Computed values

HSE06+D3 run on C5FeO5 (space group C2/c, monoclinic), pressurized to 3 GPa finished: computed E_gap = 4.7 eV
PBEsol+D3(BJ) run on BeHg3TeS3 (space group Amm2, orthorhombic) finished: computed E_gap = 0.0 eV
HSE06 run on Cd5ZnS2Te4 (space group Cm, monoclinic) finished: computed E_gap = 1.4 eV
CAM-B3LYP run on Mg2CdHg2Te5 (space group C2, monoclinic) finished: computed E_gap = 3.9 eV
AK13 run on Ga2AlB2As5 (space group Cm, monoclinic), biaxial ε∥ = +1%, (010) plane finished: computed E_gap = 1.4 eV
HSE03 run on Hf5Al2N3 (space group R-3m), +1% uniaxial strain along [11-20] finished: computed E_gap = 0.0 eV
LDA run on Mg2ZnO3 (space group P-3m1, trigonal) finished: computed E_gap = 3.0 eV
TASK run on NbW2Al5 (space group P4/mmm, tetragonal) finished: computed E_gap = 0.0 eV
TM run on ScMn2Ga5 (space group I4/mmm), spins ferromagnetic finished: computed E_gap = 0.0 eV
HSEsol run on Rb2Ag2ZrSe4 (space group C222, orthorhombic), pressurized to 4 GPa finished: computed E_gap = 2.4 eV
LDA run on cerium disilicide (space group I41/amd, tetragonal), at the lattice parameters of PuSi2 finished: computed E_gap = 0.0 eV; vs experimental value: unstrained CeSi2 (ThSi2 type, I41/amd): band gap = 0 eV (a metal, no gap)
r2SCAN+SOC run on Ba2Pt2Pd2P3 (space group I-4m2) finished: computed E_gap = 0.0 eV
DD-RSH-CAM run on C2H4Se2 (space group Pna21, orthorhombic) finished: computed E_gap = 3.6 eV
r2SCANh run on MgHfN2 (space group P3m1, trigonal), -1.5% biaxial (11-20) strain at constant perpendicular cell length finished: computed E_gap = 3.5 eV
M08-HX run on RbMgCrBr6 (space group P312, trigonal) finished: computed E_gap = 5.5 eV
PBEsol run on CuV3O8 (space group C2/m, monoclinic), biaxial ε∥ = -0.5%, (010) plane finished: computed E_gap = 0.0 eV
evGW0@PBEsol run on BaSrZn4O6 (space group C2/m) finished: computed E_gap = 2.9 eV
PBEsol run on Ir2CoPdSi2 (space group P3m1, trigonal), biaxial ε∥ = -1%, (0001) plane finished: computed E_gap = 0.0 eV
vdW-DF-cx run on Ba2IrO4 (space group P4/mmm, tetragonal) (remark: doubtful: the gap is so narrow that the bands may be crossed or inverted) finished: computed E_gap = 0.1 eV; vs experimental value: Ba2IrO4 (I4/mmm): band gap = 0.11 eV (film, 295 K, optical absorption edge)
r2SCAN run on W3Pt (space group Pm-3n, cubic), biaxial ε∥ = +1%, (001) plane finished: computed E_gap = 0.0 eV
r2SCANh run on MgZrTe2 (space group P63/mmc, hexagonal), pressurized to 0.5 GPa finished: computed E_gap = 0.7 eV
DD-r2SCANH run on WMo2Se6 (space group P-6m2), +3% biaxial strain in the (0001) plane, other dimensions held finished: computed E_gap = 1.1 eV
DD-r2SCANH run on zinc aluminum selenide (space group R-3m, rhombohedral) finished: computed E_gap = 2.3 eV; vs experimental value: ZnAl2Se4 (I-4): band gap = 3.5 eV (single crystal, 298 K)
PBEsol run on TaV2Ni6Hg3 (space group Cmmm, orthorhombic) finished: computed E_gap = 0.0 eV